Compound  Symmetry  Case  Functional  Remark  Result  observed
IrPt$_{3}$Si$_{4}$  No. 6  -2% uniaxial strain along [001]  DFT (PBEsol)  -  longest distance from Ir to its first shell of neighbours 2.891 Å; mean transverse strain 0.675 %  -
ordered MoS$_{0.5}$Se$_{1.5}$  -  2D slab, -0.75% biaxial strain in its plane  rSCAN  -  mean electron mass 0.54 m_e  -
ordered Hf$_{0.2}$Zr$_{0.8}$O$_{2}$  No. 139  -2.25% biaxial strain in the (001) plane, other dimensions held  DFT (PBEsol)  -  mean electron mass 0.69 m_e  -
CaZrPd$_{6}$Si$_{4}$  No. 191  -  DFT (PBE)  doubtful  density of states within about 0.4 eV of the Fermi level 0.810 states/eV per atom  -
NdCrSO6  P-31c  -  PBE+U  -  volume 12 Å³/atom  -
NaCl-type aluminum monophosphide  -  -  DFT (PBE)  -  volume 16 Å³/atom  -
BiPS4  I-4  -  DFT-LDA  -  lowest optical phonon at the zone centre (negative if imaginary) 41.64 cm⁻¹  -
Ba$_{2}$PbHfO$_{6}$  No. 123  -  MACE-MPA-0 (machine-learned potential)  -  bulk modulus 132 GPa  -
ordered InP$_{0.25}$As$_{0.5}$Sb$_{0.25}$  No. 8  -  DFT (PBE)  -  density 5.200 g/cm³; mean distance to the nearest neighbour 2.652 Å; lattice constant a 14.64 Å; lattice constant b 4.414 Å; lattice constant c 7.647 Å; β of the conventional cell 100.0 °  -
LuCdSn  No. 216  -  DFT (PBEsol)  -  elastic Debye temperature 114.9 K  -
Si$_{2}$CSn  No. 25  -  DFT (PBE)  -  bulk modulus 92 GPa  -
Pb2HfTiO6  P4/mmm  at 3 GPa  DFT (PBEsol)  doubtful  mean electron mass 0.73 m_e  -
w-boron nitride  -  -  rev-vdW-DF2  -  computed smallest direct gap 8.280 eV  BN (hexagonal layered, P63/mmc): smallest direct gap = 6.36 eV (film, 300 K, photocurrent excitation spectroscopy)
Hf2ZrTiO8  P-42m  -  AM05  -  computed band gap 3.3 eV  -
La$_{2}$ScAlO$_{6}$  No. 123  -  DFT (PBE)  -  density 6.003 g/cm³; mean distance to the nearest neighbour 2.091 Å; lattice constant a 3.973 Å; lattice constant c 7.812 Å; mean distance from the Sc site to its 6 nearest neighbours 2.016 Å  -
monoclinic zirconium(IV) oxide  -  -  DFT (PBEsol)  -  density 5.866 g/cm³; mean distance to the nearest neighbour 2.083 Å; lattice constant a 5.128 Å; lattice constant b 5.212 Å; lattice constant c 5.295 Å; β of the conventional cell 99.61 °  density = 5.73 g/cm³ (monoclinic), a = 5.147, b = 5.205, c = 5.319 Å (powder XRD, on the paper's own axes)
PdCu$_{3}$  No. 47  -  DFT (PBEsol)  -  density of states within about 0.2 eV of the Fermi level 0.313 states/eV per atom; mean Fermi velocity 7.753 10⁵ m/s  -
Li$_{6}$NBr$_{3}$  No. 225  -  revTPSS  doubtful: it includes the strain energy of another functional's geometry  energy of formation -1.1 eV/atom  -
Zr$_{7}$P$_{4}$O$_{8}$  No. 2  -  DFT (PBEsol)  -  hole mass (harmonic mean over directions) 0.972 m_e  -
La3TiAl2O9  Cmmm  -  MACE-MPA-0 (machine-learned potential)  -  energy of formation -3.4 eV/atom  -
Ba$_{2}$LaNbO$_{6}$  No. 12  -0.8% biaxial strain in the (010) plane  SevenNet-0 (machine-learned potential)  -  energy relative to the unstrained cell 1.363 meV/atom; mean in-plane stress, positive in tension -1.674 GPa  -
GaAl2BN4  P-6m2  at 4 GPa  PBE+D3(BJ)  -  computed band gap 2.0 eV  -
orthorhombic silicon(IV) sulfide  -  -  PBE+D2  -  hole mass (harmonic mean over directions) 1.531 m_e  -
NaBaHfBiO$_{6}$  No. 216  -0.75% uniaxial strain along [110]  CHGNet 0.3.0 (machine-learned potential)  -  energy relative to the unstrained cell -1.340 meV/atom; uniaxial stress, positive in tension -0.770 GPa  -